Computed values

DFT-LDA gives Na6Si3OS8 in P21/c a lattice parameter a of 6.645 angstrom, a cell parameter along the b axis of 14.074 angstrom, a lattice parameter c of 17.078 angstrom and a β of 112.73 degrees.

r2SCANh gives monoclinic BaGa₂Si₂O₈ in No. 15 a lattice parameter a of 13.473 angstrom, a cell parameter along the b axis of 13.223 angstrom, a lattice parameter c of 8.736 angstrom and a β of 100.85 degrees.

vdW-DF-cx predicts that orthorhombic SrGa₂S₄ in No. 70 has a lattice parameter a of 12.196 angstrom, a cell parameter along the b axis of 20.412 angstrom and a lattice parameter c of 20.716 angstrom. Measurements on it find a = 12.222, b = 20.501, c = 20.843 Å (orthorhombic layered, single crystal, 293 K, Fddd setting, single-crystal XRD, on the paper's own axes).

r2SCAN+D3 predicts that orthorhombic K₂CuNbS₄ in No. 70 has a lattice parameter a of 5.522 angstrom, a cell parameter along the b axis of 12.935 angstrom and a lattice parameter c of 22.824 angstrom. In the lab, it shows a = 5.585, b = 13.132, c = 23.126 Å (diffraction, on the paper's own axes).